First-principles data

B2 TiRu [Pm-3m, No. 221], (001) biaxial strain, ε = +1% by DFT (r2SCAN) -> phonon-induced electrical resistivity parallel to the basal plane at 300 K 5.686 micro-ohm cm, c-axis electron-phonon resistivity at 300 K 5.612 micro-ohm cm, λ 0.130, electron mean free path at 300 K 35.93 nm
hexagonal Mo2SiP [P-6m2, No. 187] by DFT (r2SCAN) -> (ρλ)_avg over directions 12.66 10⁻¹⁶ Ω m², ρλ perpendicular to the c-axis 12.57 10⁻¹⁶ Ω m², ρλ product along [001] 12.85 10⁻¹⁶ Ω m², Poisson's ratio νH in the Hill approximation 0.253, polycrystalline longitudinal sound velocity 7.391 km/s, S-wave velocity of the polycrystalline material 4.253 km/s
hexagonal LaAlO3 (lanthanum aluminum oxide) [P-6m2, No. 187] by DFT (r2SCAN) -> calculated smallest valence-to-conduction band gap at the same k-point 2.586 eV; vs expt.: LaAlO3 (perovskite, R-3c): band gap = 5.6 eV
CsCl-type ScRu by DFT (PBEsol) -> single-crystal elastic constant C44 47.88 GPa, Poisson's ratio νH in the Hill approximation 0.337, polycrystalline longitudinal sound velocity 5.535 km/s, S-wave velocity of the polycrystalline material 2.745 km/s, Debye temperature derived from elastic moduli 364.6 K
orthorhombic MoB (molybdenum monoboride) [Cmcm, No. 63], in the NbB lattice by DFT (r2SCAN) -> lowest q = 0 optical phonon frequency ν_opt (minus sign if imaginary) 146.1 cm-1
rhombohedral C (carbon) [R-3m, No. 166], under 3 GPa by rev-vdW-DF2 -> ΔV/V0 -5.788 %
CaC2-type barium peroxide, (001) biaxial strain, ε = -1.2% by vdW-DF2 -> lowest q = 0 optical phonon frequency ν_opt (minus sign if imaginary) 146.3 cm-1
trigonal ordered Ga0.5Al0.5N [P3m1, No. 156], in the InAlN2 lattice by HSE06@PBE -> calculated smallest valence-to-conduction band gap at the same k-point 2.779 eV
antifluorite beryllium carbide, (001) biaxial strain, ε = +1.6% by DFT (PBEsol) -> G_VRH 221.1 GPa, aggregate Young's modulus Y (VRH) 474.7 GPa, strain-induced change in total energy 5.356 meV per atom, mean in-plane stress σ∥ (positive = tensile) 9.030 GPa, Poisson's ratio νH in the Hill approximation 0.074; vs expt.: unstrained Be2C (Fm-3m): Young's modulus = 340 GPa (ceramic, sintered), Poisson's ratio = 0.1 (ceramic, 298 K, hot pressed, 92% dense, 90-96% pure)
Sc4SeS3 [Pm-3m] by PET-OMAD-S (machine-learned potential) -> G_VRH 53.96 GPa, aggregate Young's modulus Y (VRH) 138.0 GPa, highest Gamma-point phonon wavenumber of the calculated cell 313.5 cm-1, mixing energy relative to ScS and ScSe in the Fm-3m structure 20.85 meV per atom, Poisson's ratio νH in the Hill approximation 0.279, polycrystalline longitudinal sound velocity 6.501 km/s
rhombohedral BaCO3 (barium carbonate) [R3m, No. 160], +4.5% axial strain along [0001] at fixed cross-section by DFT (PBE) -> electron effective mass m* 0.79 mₑ
cubic VZn3 [Pm-3m, No. 221], under 8 GPa by DFT (r2SCAN) -> density of states within about 0.2 eV of the Fermi energy 0.426 states/eV per atom, mean Fermi velocity ⟨vF⟩ 4.086 10⁵ m/s
trigonal HfTi2C3 [P-3m1, No. 164] by AM05 -> E_form -0.87 eV atom⁻¹
trigonal Ni2Al3 [P-3m1, No. 164], in the Pt2Al3 lattice by DFT (PBE) -> calculated VBM–CBM gap 0.00 eV
hcp metallic lithium by DFT (PBE) -> ρλ perpendicular to the c-axis 9.737 10⁻¹⁶ Ω m², ρλ product along [001] 9.241 10⁻¹⁶ Ω m²
β-HgS [F-43m] by DFT (PBEsol) -> unit cell dimension a 5.889 Å, density 7.567 g cm⁻³, ⟨dNN⟩ 2.550 Å, mean interatomic distance between sulfur and its 4 nearest neighbouring atoms 2.550 Å; vs expt.: a = 5.85 Å (cF8), density = 7.73 g/cm³ (β (black), powder)
trigonal MgB2C2 [P-3m1, No. 164] by DFT (PBEsol) -> calculated smallest valence-to-conduction band gap at the same k-point 2.935 eV
Cu3Al [Pm-3n], on the lattice of Mo3Al by DFT (PBEsol) -> calculated VBM–CBM gap 0.00 eV
ε-TiH2 [I4/mmm] by DFT (r2SCAN) -> E_form -0.55 eV atom⁻¹; vs expt.: formation enthalpy = -144.3 kJ/mol (298.15 K)
brucite (MgH2O2), uniaxial strain ε = +0.5% along [11-20] by GW (G0W0 from PBE) -> calculated VBM–CBM gap 7.43 eV
tetragonal AgTlI2 [I4/mcm, No. 140] by PET-OMat-S (machine-learned potential) -> E_form -0.56 eV atom⁻¹
Ag [Fm-3m] by DFT (PBE) -> density of states within about 0.2 eV of the Fermi energy 0.274 states/eV per atom, mean Fermi velocity ⟨vF⟩ 13.95 10⁵ m/s, G_VRH 27.52 GPa, aggregate Young's modulus Y (VRH) 74.98 GPa, single-crystal elastic constant C11 110.5 GPa, single-crystal elastic constant C12 80.86 GPa; vs expt.: shear modulus = 28 GPa (fcc), Young's modulus = 83 GPa (polycrystal, annealed, commercial purity), C11 = 119 GPa (single crystal), C12 = 93 GPa (single crystal, 300 K)
B1 potassium fluoride by PET-OMAD-S (machine-learned potential) (remark: without LO-TO splitting) -> highest Γ-point phonon frequency 175 cm-1; vs expt.: highest zone-centre phonon = 185.8 cm⁻¹
marcasite-type FeP2 [Pnnm] by DFT (r2SCAN) -> calculated VBM–CBM gap 0.70 eV; vs expt.: band gap = 0.4 eV (C18)
InGa3Sb4 [P-43m] by DFT (PBEsol) -> E_form -0.10 eV atom⁻¹
tetragonal ordered PtTe0.25S0.75 [I-42m, No. 121] by DFT-LDA -> E_form -0.33 eV atom⁻¹
rock-salt NaCl by DFT (PBEsol) -> bulk modulus B 26 GPa; vs expt.: bulk modulus = 26.6 GPa (4.2 K)
rock-salt AgCl [Fm-3m], at 2 GPa by PBE+D3(BJ) -> harmonic average of the effective mass of holes over crystal directions 0.666 mₑ
tetragonal HfNbGe2 [P4/mmm, No. 123] by DFT (PBEsol) -> V/N 18.4 Å³ per atom
tetragonal TaRuCo2 [P4/mmm, No. 123] by DFT (PBEsol) -> V/N 12.5 Å³ per atom
tetragonal Ag2CuAl [I-4m2, No. 119] by DFT (r2SCAN) -> density of states within about 0.2 eV of the Fermi energy 0.300 states/eV per atom, mean Fermi velocity ⟨vF⟩ 10.74 10⁵ m/s, single-crystal elastic constant C11 120.4 GPa, single-crystal elastic constant C12 135.4 GPa, single-crystal elastic constant C13 105.0 GPa, single-crystal elastic constant C33 156.9 GPa
anti-rutile dititanium nitride, (001) biaxial strain, ε = +3.6% by DFT-LDA -> density of states within about 0.2 eV of the Fermi energy 0.496 states/eV per atom, strain-induced change in total energy 44.26 meV per atom, mean in-plane stress σ∥ (positive = tensile) 15.46 GPa